{"compound": "Tl2HgI4", "space_group": "P21", "method": "r2SCAN", "volume per atom [Å3/atom]": 42.5}
{"compound": "Cs3LiS2", "space_group": "P21/m", "method": "r2SCAN", "volume per atom [Å3/atom]": 35.3}
{"compound": "tetragonal molybdenum trichloride oxide", "space_group": "P42nm, #102", "method": "PBE", "volume per atom [Å3/atom]": 28.9}
{"compound": "orthorhombic YFeC2", "space_group": "Amm2, #38", "method": "r2SCAN", "volume per atom [Å3/atom]": 12.4}
{"compound": "paraelectric rubidium dihydrogen orthophosphate", "space_group": "I-42d, #122", "measured": "RbH2PO4 (Fdd2): volume = 13.04 Å³/atom (diffraction)", "method": "r2SCAN", "volume per atom [Å3/atom]": 13.0}
{"compound": "monoclinic CaNi2GaO6", "space_group": "C2, #5", "method": "r2SCAN+rVV10", "volume per atom [Å3/atom]": 11.4}
{"compound": "rhombohedral ErOBr", "space_group": "R-3m, #166", "method": "PBE", "volume per atom [Å3/atom]": 22.8}
{"compound": "rhombohedral Co7O12", "space_group": "R-3, #148", "method": "r2SCAN+rVV10", "volume per atom [Å3/atom]": 8.3}